Calculated properties

PBEsol predicts that LiHg2BSe4 (I-4) (-3% biaxial strain in the (001) plane) (remark: without LO-TO splitting) has a highest zone-center phonon frequency of 592 cm-1.
MACE-MPA-0 (machine-learned potential) predicts that cubic cesium silver bismuth chloride (-0.8% biaxial strain in the (001) plane) has a volume of 33.1 Å³/atom. Experimentally, unstrained Cs2AgBiCl6 (Fm-3m) has a volume of 31.43 Å³/atom (293 K, diffraction).
r2SCAN+SOC predicts that CaAg2Sn (P4/mmm) has a volume of 22.2 Å³/atom.
MACE-MPA-0 (machine-learned potential) predicts that Mg5SSe4 (Immm) has a formation energy of -1.27 eV/atom.
r2SCAN predicts that Mg3PbSe4 (I-42m) (remark: doubtful) has a mean electron effective mass of 0.52 m_e.
r2SCAN predicts that Cs4OCl2 (I4/mmm) has a calculated smallest direct gap of 0.906 eV.
r2SCAN+D3(BJ) gives Ge4S7Te (Pm) a density of states within about 0.4 eV of the Fermi level of 0.157 states/eV per atom.
HSE06 gives CaIn2PbI5Br (P1) a hole mass (harmonic mean over directions) of 3.065 m_e, a shear modulus (Hill average) of 4.93 GPa, a Young's modulus (Hill average) of 13.32 GPa, a highest zone-centre vibration of the computed cell of 166.1 cm⁻¹, an energy of mixing from CaIn2PbBr6 and CaIn2PbI6 in the R3 structure of 2.387 meV/atom and a Poisson's ratio (Hill average) of 0.351.